DFT results

Formula; Symmetry; Case; lab value; Method; V/N [Å³ per atom]
Hg2BeS2Se; P3m1, trigonal; -; -; GGA-PBEsol; 22.5
willemite-II trisilicon tetranitride; I-43d, cubic; under biaxial strain of -1% in the (001) plane; unstrained Si3N4 (P63/m): volume 10.39 Å³/atom (150 K, diffraction); GGA-PBEsol; 9.5
tetranickel nitride (Ni4N); P-43m, cubic; -; -; LDA; 10.0
MgKHBr2; Pmmm, orthorhombic; -; -; LDA; 21.9